DFT results

LiOH [P4/nmm, tetragonal], +1% biaxial strain in the (001) plane | PBE+D3(BJ) | static εr 7.0
Zr₂BiAs₃S₁₂ [Pm, monoclinic] | r²SCAN | average of the 3 shortest interatomic distances from the Bi site 2.621 Å
chalcopyrite MgSiP₂ | revPBE (remark: doubtful: it includes the strain energy of another functional's geometry) | total energy with respect to the Pna21 structure -0.500 meV atom⁻¹
CaGa₂P₂ [P6₃/mmc, hexagonal] | PBE | average volume per atom 21.4 Å³ per atom
zinc-blende ZnSe [F4̄3m, cubic] | PBEsol | calculated energy gap 1.24 eV; vs measured: band gap 2.69 eV (direct)
rhombohedral Al4C3 [R-3m] | vdW-DF (remark: without LO-TO splitting) | highest optical phonon frequency at Γ 836 1/cm; vs measured: highest zone-centre phonon 864.4 cm⁻¹ (powder, Raman)
Fe₄Co₃Pd [P4/mmm, tetragonal] | EAM (force field) (remark: doubtful: it relaxed to a cell whose proportions differ from the given one's by over 8%) | elastic stiffness constant C44 117.4 GPa
CaAg₄Sb₂ [R3̄m, rhombohedral] | MACE-MPA-0 (machine-learned potential) | ΔEf -0.28 eV per atom
ordered CuIn₀.₅Ga₀.₅O₂ [P3̄m1, trigonal] | r²SCAN | average volume per atom 12.3 Å³ per atom
Cu₂WS₄ [P4̄2m, tetragonal], +3% biaxial strain in the (001) plane | PBE+D3(BJ) | lattice strain Δd/d0 of the (001) planes -1.736 %
GaAlO₃ [R3c, rhombohedral], +0.8% biaxial strain in the (0001) plane | GLLB-SC | calculated minimum vertical band gap 5.932 eV; vs measured: GaAlO3 (alloy, R-3c): band gap 6.45 eV (film, XPS energy-loss onset)
HfPt₆Si₆ [P6/mmm, hexagonal] | PET-OMat-S (machine-learned potential) (remark: without LO-TO splitting) | highest optical phonon frequency at Γ 458 1/cm